We ran HSE06@PBE on trigonal SnSiO₄ in No. 164 and found that its calculated energy band gap is 3.72 eV. Measurements on TaC (Fm-3m) find a shear modulus of 221 GPa and a Young's modulus of 487 GPa (nanoindentation). We ran DFT-LDA on hexagonal tantalum carbide in No. 194 (starting from the wurtzite structure) and found that its mean density of states in a window of roughly ±0.2 eV centred on EF is 0.405 states/eV per atom, its Fermi-surface average of vF is 6.622 10⁵ m/s, its arithmetic mean of the Voigt and Reuss shear moduli is 108.4 GPa, its Hill-averaged Young's modulus is 288.2 GPa and its total-energy difference E − E_P-62m is -314.3 meV/atom.